Within DFT-PBE, Al3InN4 (space group P-43m) (P-42m order) is found to have a total energy with respect to the P$\bar{4}$3m-ordered phase of 0.000 meV atom⁻¹.
Within DFT-PBE, elpasolite Rb$_2$NaAlF$_6$ (remark: doubtful) is found to have a hole effective mass m$_h$* harmonically averaged over directions of 4.778 m₀.
Within DFT (LDA), a sheet of GeSe (+0.5% biaxial strain in its plane) is found to have an E$_{strained}$ − E$_{unstrained}$ of 0.437 meV atom⁻¹ and a mean in-plane stress (σ$_{xx}$ + σ$_{yy}$)/2 (negative in compression) of 0.383 N/m.
Si$_2$CGe (space group P3m1) (uniaxial strain ε = -3.6% along [0001]) was studied in DFT (LDA), where its DOS within ~0.2 eV of E$_F$ equals 0.193 states/eV per atom, its mean magnitude of the group velocity on the Fermi surface equals 5.014 10⁵ m/s, its E$_{strained}$ − E$_{unstrained}$ equals 17.95 meV atom⁻¹ and its uniaxial stress σ (positive in tension) equals -11.46 GPa.
Hf$_4$Ti$_4$Si$_5$ (space group Cmmm) ((001) in-plane biaxial strain of +3%, no out-of-plane cell relaxation) was studied in MACE-MPA-0 (machine-learned potential) (remark: doubtful: it relaxed to a cell whose proportions differ from the given one's by over 8%), where its E$_{strained}$ − E$_{unstrained}$ equals 21.83 meV atom⁻¹ and its mean in-plane stress σ$_∥$ (positive = tensile) equals 5.991 GPa.
Within PET-OMat-S (machine-learned potential), Ga$_4$Al$_3$P$_7$ (space group R3m) is found to have a volume per atom of 20.9 A^3/atom.
CsCl-type CsH (space group Pm$\bar{3}$m) (under +1.5% shear between [110] and [001]) was studied in DFT-r2SCAN, where its hole effective mass m$_h$* harmonically averaged over directions equals 0.532 m₀.
Ca$_2$PI (space group R$\bar{3}$m) was studied in HSE06@PBE, where its calculated lowest direct bandgap equals 2.918 eV.
LiNiP$_2$O$_7$ (space group C2) (+1.6% equibiaxial strain in (100)) was studied in HSEsol, where its maximum spin magnetic moment on a single atom equals 0.973 μ_B.
Within DFT-PBE, Sc$_3$AlN$_4$ (space group P4/mmm) is found to have a mass per unit volume of 4.167 g/cm^3, a nearest-neighbor distance averaged over all atoms of 2.132 Å, a unit-cell edge length a of 3.142 Å, a unit-cell edge length c of 8.794 Å and an average Al-site bond length (6 nearest neighbors) of 2.176 Å.
Within PBE+D3(BJ), NaLiNbO2 (space group P3m1) is found to have a DOS within ~0.2 eV of E$_F$ of 0.341 states/eV per atom.
Cd3In2SiO8 (space group Cm) was studied in LAK, where its volume per atom equals 13.6 A^3/atom.
Within PW91, Sb$_2$NAs (space group P$\bar{4}$m2) is found to have a volume per atom of 25.1 A^3/atom.
Na2Zn2O3 (space group P43212) (+1% biaxial strain in the (100) plane) was studied in PET-OMat-S+D3(BJ) (machine-learned potential), where its E$_{strained}$ − E$_{unstrained}$ equals 0.780 meV atom⁻¹ and its mean in-plane stress σ$_∥$ (positive = tensile) equals 0.945 GPa.
Within DFT-PBE, Al is found to have a bulk modulus B of 79 GPa. Experimentally, it has a bulk modulus of 75 GPa (pure, soft).
TaWMo$_2$S$_8$ (space group P$\bar{6}$m2) was studied in GFN1-xTB (tight binding), where its bulk modulus B equals 58 GPa.
Within DFT-PBE, Hf3CoPd2Ge3 (space group Amm2) is found to have a unit-cell edge length a of 3.863 Å, a b-axis lattice constant of 11.78 Å, a unit-cell edge length c of 6.539 Å, a mass per unit volume of 11.44 g/cm^3, a nearest-neighbor distance averaged over all atoms of 2.565 Å and a distance from cobalt to the closest atom in its first coordination shell of 2.434 Å.
Within DFT (LDA), GeSi$_7$ (space group I$\bar{4}$2m) is found to have a calculated lowest direct bandgap of 0.574 eV.
MnFe2Pt2Ni7 (space group Pmmm) (+2% uniaxial strain along [001], other dimensions held) was studied in DFT-PBE, where its net magnetic moment μ equals 1.21 μB/atom.
InGa$_3$B$_4$O$_{12}$ (space group R32) (-2.4% equibiaxial strain in (0001)) was studied in DFT-PBE, where its unit-cell edge length a equals 9.293 Å, its unit-cell edge length c equals 7.618 Å, its mass per unit volume equals 4.890 g/cm^3, its nearest-neighbor distance averaged over all atoms equals 1.501 Å, its distance from oxygen to the closest atom in its first coordination shell equals 1.357 Å and its longest O–neighbour distance in the first coordination sphere equals 1.379 Å.
HfZrTi4N6 (space group C2/m) (+2.4% uniaxial strain along [001], other dimensions held) was studied in DFT-PBEsol, where its DOS within ~0.4 eV of E$_F$ equals 0.381 states/eV per atom, its E$_{strained}$ − E$_{unstrained}$ equals 8.785 meV atom⁻¹ and its uniaxial stress σ (positive in tension) equals 11.29 GPa.
Within DFT-PBEsol, a sheet of TaSe2 (+1% uniaxial strain in its plane, at right angles to a shortest lattice vector) is found to have a nearest-neighbor distance averaged over all atoms of 2.587 Å, a thickness between the outermost atoms of 3.332 Å, a distance from selenium to the closest atom in its first coordination shell of 2.587 Å, a longest Se–neighbour distance in the first coordination sphere of 2.596 Å and a resulting in-plane strain in the transverse direction of -0.349 %.
HgZnS$_2$ (space group P3m1) (-0.5% equibiaxial strain in (10$\bar{1}$0)) was studied in HSE06@PBE, where its calculated bandgap equals 1.47 eV.
Within LAK, alpha-Sn (remark: without LO-TO splitting) is found to have a highest-frequency Γ mode without LO–TO splitting of 179 1/cm. Experimentally, Sn (alpha-Sn, diamond structure, Fd-3m) has a highest zone-centre phonon of 197 cm⁻¹ (film, Raman spectroscopy).
Within DFT-PBE, B2 TiCo (uniaxial strain ε = -0.75% along [111]) (remark: doubtful) is found to have a calculated bandgap of 0.00 eV. When unstrained TiCo (Pm-3m) is measured, the band gap is 0 eV (a metal, no gap).
Within DFT-PBEsol, t-ZrO$_2$ is found to have a calculated lowest direct bandgap of 4.095 eV. Measurements on ZrO2 (tetragonal, P42/nmc) find a smallest direct gap of 5.87 eV (film, nanostructure, 5 nm layers in Al2O3 nanolaminate, Al2O3 absorption subtracted, optical transmission and reflection).
VSi (space group Cmmm) was studied in DFT-PBE, where its DOS within ~0.4 eV of E$_F$ equals 0.737 states/eV per atom.
Within MACE-MPA-0 (machine-learned potential), Ru$_5$Ir (space group R32) (-3% strain along [11$\bar{2}$0], no Poisson relaxation) is found to have an E$_{strained}$ − E$_{unstrained}$ of 30.38 meV atom⁻¹ and a uniaxial stress σ (positive in tension) of -23.76 GPa.
Within B3LYP, AsNbS$_4$ (space group I$\bar{4}$) (constrained to the SbNbS$_4$ lattice) is found to have a calculated bandgap of 1.06 eV.
Within r²SCAN+rVV10, NbS$_2$ (space group P6$_3$/mmc) is found to have a volume per atom of 19.4 A^3/atom.
Within DFT (LDA), BeZn$_3$Hg$_3$S$_7$ (space group R3m) is found to have a mass per unit volume of 5.995 g/cm^3, a nearest-neighbor distance averaged over all atoms of 2.300 Å, a unit-cell edge length a of 3.828 Å, a unit-cell edge length c of 67.52 Å and an average Zn-site bond length (4 nearest neighbors) of 2.316 Å.
Within PET-OMAD-S (machine-learned potential), β-quartz SiO$_2$ (+1% strain along [11$\bar{2}$0], no Poisson relaxation) is found to have an E$_{strained}$ − E$_{unstrained}$ of 0.808 meV atom⁻¹ and a uniaxial stress σ (positive in tension) of 1.878 GPa.